DFT results

We ran HSE06 on Be6TiGe2O12 (P-1) and found that its computed Eg (direct) is 5.96 eV.
We ran HSE06 on MgZnBe2S4 (I-4) and found that its computed Eg (direct) is 4.13 eV.
When β-GaN is calculated with HSE06, the computed Eg (direct) is 3.00 eV and the computed Eg^SOC is 3.00 eV. Experimentally, it has a band gap of 3.3 eV (zincblende, 0 K, direct) and a band gap of 3.24 eV (zincblende, 300 K, direct).
When Al2SnO5 (P2/m) is calculated with HSE06, the computed Eg (direct) is 3.95 eV and the computed Eg^SOC is 3.94 eV.
We ran HSE06 on zinc-blende BeSe (F-43m) and found that its computed Eg (direct) is 5.44 eV and its computed Eg^SOC is 3.32 eV. Measurements on it find a smallest direct gap of 5.5 eV (zincblende, direct gap at zone centre) and a band gap of 4.3 eV (adamantine, 300 K).
When Ba2GaTaO6 (Fm-3m) is calculated with HSE06, the computed Eg (direct) is 5.58 eV, the computed Eg^SOC is 5.48 eV, the volumetric mass density is 7.91 g/cm3 and the decomposition energy ΔEd (compound minus competing phases) is 6 meV/atom.
We ran HSE06 on VWSe2S2 (P-6m2) and found that its computed Eg (direct) is 1.26 eV.
We ran HSE06 on Ag2AuTaS4 (Pmn21) and found that its computed Eg (direct) is 1.83 eV.
When kesterite Cu2ZnGeS4 (I-4) is calculated with HSE06, the computed Eg (direct) is 1.91 eV. In experiments on it, the band gap is 2.25 eV (single crystal, spectroscopic ellipsometry at room temperature).
We ran HSE06 on Hg2GaCl5 (P2/c) and found that its computed Eg (direct) is 3.95 eV and its computed Eg^SOC is 3.76 eV.
When Tl2MgSnSe4 (I-42m) is calculated with HSE06, the computed Eg (direct) is 1.07 eV and the computed Eg^SOC is 0.87 eV.
When GdScN2 (R-3m) is calculated with HSE06, the computed Eg (direct) is 1.02 eV.
When CoSbS (P213) is calculated with HSE06, the computed Eg (direct) is 1.58 eV. When CoSbS (Pbca) is measured, the band gap is 0.69 eV (undoped, from high-temperature resistivity, Arrhenius fit of resistivity).
When TiO2 (C2/m) is calculated with HSE06, the computed Eg (direct) is 4.78 eV. As measured, TiO2 (anatase, I41/amd) has a smallest direct gap of 3.5 eV.
We ran HSE06 on YInS2 (R-3m) and found that its computed Eg (direct) is 2.62 eV.
We ran HSE06 on LiAlWSiN4 (R3m) and found that its computed Eg (direct) is 2.72 eV and its computed Eg^SOC is 1.53 eV.
When MgInGaTe2Se2 (R3m) is calculated with HSE06, the computed Eg (direct) is 1.88 eV.
We ran HSE06 on HgCd2ZnSe4 (I-4) and found that its computed Eg (direct) is 1.24 eV.
We ran HSE06 on ZrWRe2N6 (Cmcm) and found that its computed Eg (direct) is 0.48 eV.
When Mg3CdSe4 (P-43m) is calculated with HSE06, the computed Eg (direct) is 3.03 eV.
We ran HSE06 on ZnGeO3 ilmenite and found that its computed Eg (direct) is 4.61 eV.
We ran r2SCAN on KLaAlNbO6 (F-43m) and found that its computed Eg (direct) is 3.31 eV.
When Mg6NiO8 (Fm-3m) is calculated with HSE06, the computed Eg (direct) is 3.68 eV, the volumetric mass density is 3.83 g/cm3 and the decomposition energy ΔEd (compound minus competing phases) is 14 meV/atom.
We ran HSE06 on Mn3GeO8 (C2/m) and found that its computed Eg (direct) is 2.38 eV, its computed Eg^SOC is 2.38 eV, its volumetric mass density is 5.52 g/cm3 and its decomposition energy ΔEd (compound minus competing phases) is 4 meV/atom.
We ran r2SCANh on Pb4La4Ti7O24 (P3) and found that its computed Eg (direct) is 3.28 eV, its computed Eg^SOC is 3.26 eV, its volumetric mass density is 7.32 g/cm3 and its decomposition energy ΔEd (compound minus competing phases) is 32 meV/atom.
We ran HSE06 on Te7S (P3221) and found that its computed Eg (direct) is 0.71 eV.
When SrBi4Ta2O11Te (Pmc21) is calculated with r2SCANh, the computed Eg (direct) is 2.14 eV, the volumetric mass density is 8.96 g/cm3 and the decomposition energy ΔEd (compound minus competing phases) is 5 meV/atom.
We ran HSE06 on InGa4N5 (Cmc21) and found that its computed Eg (direct) is 2.55 eV, its volumetric mass density is 6.37 g/cm3 and its decomposition energy ΔEd (compound minus competing phases) is 33 meV/atom. In the lab, In0.20Ga0.80N (alloy, P63mc) shows a band gap of 2.4 eV (film, 298 K, n-type, corrected for Fermi energy using interpolated electron mass, resonant Raman scattering).
When Sr6La2Al4O15 (Cc) is calculated with HSE06, the computed Eg (direct) is 5.57 eV, the volumetric mass density is 5.01 g/cm3 and the decomposition energy ΔEd (compound minus competing phases) is 30 meV/atom.
When Mg4InGa3Sb4Se4 (Pm) is calculated with HSE06, the computed Eg (direct) is 1.03 eV.
When TlNbO2F2 (Pc) is calculated with HSE06, the computed Eg (direct) is 4.16 eV.
We ran HSE06 on Tl4Ge8S3 (R-3m) and found that its computed Eg (direct) is 0.62 eV.